Crystal  Space group  Case  Functional  Remark  Result  expt.
V<sub>2</sub>Nb<sub>4</sub>C<sub>3</sub>  P-3m1, No. 164  -  HSE06 hybrid DFT  -  formation energy -0.6 eV per atom  -
Ti<sub>2</sub>VAg  P4<sub>2</sub>/mmc, No. 131  -  optB88-vdW  -  volume 16 Å³ per atom  -
Ag<sub>2</sub>RuBr<sub>6</sub>  R-3, No. 148  -  rVV10  -  shear modulus (Hill average) 10.07 GPa; Young's modulus (Hill average) 26.78 GPa; elastic constant C11 50.19 GPa; elastic constant C12 28.23 GPa; elastic constant C13 15.32 GPa; elastic constant C33 30.54 GPa  -
ordered WSe<sub>0.25</sub>Te<sub>1.75</sub>  Cm, No. 8  uniaxially strained by +1.6% along [001], zero transverse strain  r2SCAN+rVV10  -  energy relative to the unstrained cell 2.813 meV/atom; uniaxial stress, positive in tension 2.208 GPa  -
InGa4AlN6  P3m1  -  r2SCAN meta-GGA  -  volume 12 Å³ per atom  -
Sc<sub>3</sub>IrIn<sub>2</sub>Al<sub>3</sub>  P-62m, No. 189  -  HSE06 hybrid DFT  -  computed band gap 0.0 eV  -
TaMo<sub>4</sub>  R-3m, No. 166  -  r2SCAN meta-GGA  -  density of states within about 0.2 eV of the Fermi level 0.452 states/eV per atom  -
CdSn<sub>4</sub>S<sub>5</sub>  R-3m, No. 166  -  DFT (PBEsol)  -  computed band gap 0.0 eV  -
ordered Ba<sub>0.5</sub>Sr<sub>1.5</sub>Zn  P4mm, No. 99  -  AM05  -  formation energy -0.1 eV per atom  -
CoCuTi<sub>2</sub>  Imm2, No. 44  -  r2SCAN meta-GGA  -  lowest optical phonon at the zone centre (negative if imaginary) 104.6 cm⁻¹  -
MoCrN  P4/nmm  -  SCAN  -  volume 11 Å³ per atom  -
InSnO<sub>3</sub>  P-31m, No. 162  -  HSE06+D3(BJ)  -  mean electron effective mass 0.25 electron masses  -
Mo<sub>2</sub>SSe<sub>2</sub>Te  Pm, No. 6  -2% (001) biaxial strain  rVV10  -  volume 21 Å³ per atom  -
In2BP3  I-4m2  -3.6% biaxial strain in the (001) plane, other dimensions held  DFT (PBEsol)  -  energy relative to the unstrained cell 32.38 meV/atom; mean in-plane stress, positive in tension -7.619 GPa  -
GaAl<sub>3</sub>P<sub>3</sub>Sb  Amm2, No. 38  -  MACE-MPA-0 (machine-learned potential)  -  formation energy -0.4 eV per atom  -
AgTaO3  C2/m  +1.6% biaxial strain in the (010) plane, other dimensions held  DFT (PBEsol)  without LO-TO splitting  highest zone-center phonon frequency 893 cm⁻¹  -
CuMnSb  P4/nmm, No. 129  -  DFT (PBEsol)  -  lowest optical phonon at the zone centre (negative if imaginary) 84.26 cm⁻¹  -
Cs<sub>2</sub>LaBiTe<sub>4</sub>  P2/m, No. 10  -  r2SCAN meta-GGA  doubtful  mean electron effective mass 0.29 electron masses  -
MgZn<sub>2</sub>O<sub>3</sub>  I-4m2, No. 119  under an applied pressure of 10 GPa  rMGGAC  -  computed band gap 2.1 eV  MgZn2O3 (alloy, P63mc): band gap 3.99 eV (film, optical transmission)
spinel cadmium indate  Fd-3m, No. 227  -  HSE06 hybrid DFT  -  computed band gap 2.5 eV  -
MgHg3ZnTe5  R3m  at 3 GPa  r2SCAN meta-GGA  -  volume 32 Å³ per atom  -
Cd4HgTe5  R3m  +4.5% shear strain between [11-20] and [0001]  DFT (PBEsol)  -  energy relative to the unstrained cell 2.639 meV/atom; shear stress 0.549 GPa  -
Ni<sub>3</sub>In<sub>2</sub>Se<sub>2</sub> shandite  -  under an applied pressure of 4 GPa  DFT (PBEsol)  -  lowest optical phonon at the zone centre (negative if imaginary) 85.45 cm⁻¹  -
ZnPdCu<sub>2</sub>  P4/mmm, No. 123  -  DFT-LDA  -  density of states within about 0.4 eV of the Fermi level 0.221 states/eV per atom  -
Co2FeSi  Fm-3m  -3.6% uniaxial strain along [001], other dimensions held  PBEsol+DMFT  -  largest lasting moment of a d shell in the paramagnet 2.447 μB; largest instantaneous moment of a d shell 2.671 μB  -
BaCu<sub>2</sub>InSn  I-4m2, No. 119  -  r2SCAN+SOC  -  volume 24 Å³ per atom  -
CeIrPt  Imma, No. 74  -  DFT (PBEsol)  -  formation energy -0.8 eV per atom  -
Cd<sub>4</sub>SnGeO<sub>8</sub>  C2/m, No. 12  -  DFT (PBEsol)  -  formation energy -1.4 eV per atom  -
GaAl3N3Sb  P3m1  -  DFT-LDA  -  density of states within about 0.2 eV of the Fermi level 0.162 states/eV per atom  -
Ga2S3  I41md  -  HSE06 hybrid DFT  -  computed band gap 3.8 eV  Ga2S3 (Cc): band gap 3.4 eV
Na4Br3I  Pm-3m  -  DFT (PBEsol)  -  volume 28 Å³ per atom  -
Zr2SSeTe2  P3m1, #156  external pressure of 1 GPa  DFT-LDA  -  volume 24 Å³ per atom  -